r²SCAN run on Ti3RuZn2, (101) film, about 9 Å thick ({310} on the underlying cubic axes), with Hf for the outermost Ti finished: magnetic moment = 0.15 μB/atom
AK13 run on rhombohedral ordered Mg0.5Hg0.5S in #166, antimony replacing sulfur (Sb_S), 1 in 14 finished: total spin magnetic moment of the cell = 0.996 Bohr magnetons, maximum local spin moment = 0.337 Bohr magnetons
r²SCAN run on orthorhombic VW3N4 (100) surface in #44, 5.7 Å film finished: surface energy γ = 2.29 J/m²
GGA-PBEsol run on orthorhombic TiRu6Si5 (010) surface in #65, 18.7 Å film finished: vacuum work function = 5.01 eV
GGA-PBEsol run on YSc2In3N6 in Cm, neutral N vacancy (next to 3 In, 2 Sc and 1 Y), 24-atom cell, from the pure elements (remark: doubtful) finished: formation energy E_f = 2.42 eV
GGA-PBEsol run on orthorhombic ordered InP0.5As0.5 (100) surface in #31, 6.3 Å film finished: calculated direct gap Eg,dir = 0.457 eV
DFT-LDA run on monoclinic Ba3Ag4Sn2 (010) surface in #12, 4.8 Å film finished: electronic density of states near the Fermi level (within about 0.2 eV) = 0.556 states/eV per atom
HISS+SOC run on monoclinic La2CrO6 (001) surface in #15, 16.0 Å film finished: calculated band gap = 3.74 eV; vs measured: bulk La2CrO6 (C2/c): band gap 2.39 eV (powder, diffuse reflectance absorption edge)